Simulation summary

Calculations on hR3-calcium disilicide ((0001)-plane biaxial strain: +2.4%, cell clamped out of plane) with PET-OMat-S (machine-learned potential) yield a strain energy of 12.59 meV/atom and an average in-plane stress (σ$_{xx}$ + σ$_{yy}$)/2 (tensile > 0) of 3.490 GPa. Calculations on zinc blende aluminum arsenide (F-43m) (-1.5% (001) biaxial strain) with PET-OMat-S+D3(BJ) (machine-learned potential) yield a volume of 22.4 A^3/atom. Experiment gives unstrained AlAs (F-43m) a volume of 22.67 Å³/atom (diffraction). Calculations on an atomically thin sheet of NbWS$_{2}$Se$_{2}$ (isotropic in-plane strain of -1.5%) with LDA yield a DOS within ~0.2 eV of E$_{F}$ of 0.565 states/eV per atom. Calculations on the Ni-W compound NiW (Pmm2) with LDA yield a lowest optical-branch frequency at the BZ center (negative for an imaginary mode) of 39.10 cm^-1. With PBE, we obtain for rock salt germanium monosulfide (Fm-3m) (remark: doubtful: it includes the strain energy of another functional's geometry) a structural energy difference relative to the Pnma form of 44.85 meV/atom. Calculations on fluorite titanium dioxide (Fm-3m) with PBE yield an E$_{form}$ of -2.77 eV per atom. When TiO2 (phase not stated) is measured, the formation enthalpy is -944.7 kJ/mol (298 K). Calculations on a sheet of Bi2S3 with PBEsol yield an ionization potential of 6.39 eV. With HSE03, we obtain for SbInNi$_{2}$O$_{6}$ (R3) (+1% (0001) biaxial strain) a calculated min. direct gap of 2.403 eV and a maximum site-projected spin moment of 1.687 μB. Experimentally, unstrained SbInNi2O6 (trigonal corundum-related Ni3TeO6 type, R3) has an ordered moment of 1.89 μB (for Ni, 1.7 K, neutron powder diffraction). With r2SCAN, we obtain for hexagonal lithium iodate (+3% uniaxial deformation along [0001], cell otherwise fixed) a calculated min. direct gap of 3.996 eV. With PBE+D3(BJ), we obtain for platinum disulfide (PtS$_{2}$) (P-3m1) a volume of 17.2 A^3/atom. Measurements on PtS2 (P-3m1) find a volume of 18.26 Å³/atom (diffraction). With PBEsol, we obtain for an atomically thin sheet of Ge$_{2}$CO$_{2}$ (isotropic in-plane strain of +3%) a lowest optical-branch frequency at the BZ center (negative for an imaginary mode) of 171.0 cm^-1. Calculations on Ag4OS (P-43m) with rSCAN yield a hole conductivity effective mass (directional harmonic mean) of 0.473 m_e. With PBEsol0, we obtain for CsCl-type cesium auride a calculated band gap of 1.82 eV. In experiments on CsAu (Pm-3m), the optical gap is 2.6 eV (CsCl type, 298 K). Calculations on HgZnTe2 (P-4m2) with PBE+D3(BJ) yield an E$_{form}$ of -0.23 eV per atom. Calculations on R8 Ge (R-3) with PBEsol yield a volume of 20.6 A^3/atom. Experimentally, Ge (Fd-3m) has a volume of 22.64 Å³/atom (298 K, diffraction). With PBE, we obtain for WSO$_{6}$ (P42$_{1}$2) a calculated band gap of 0.58 eV.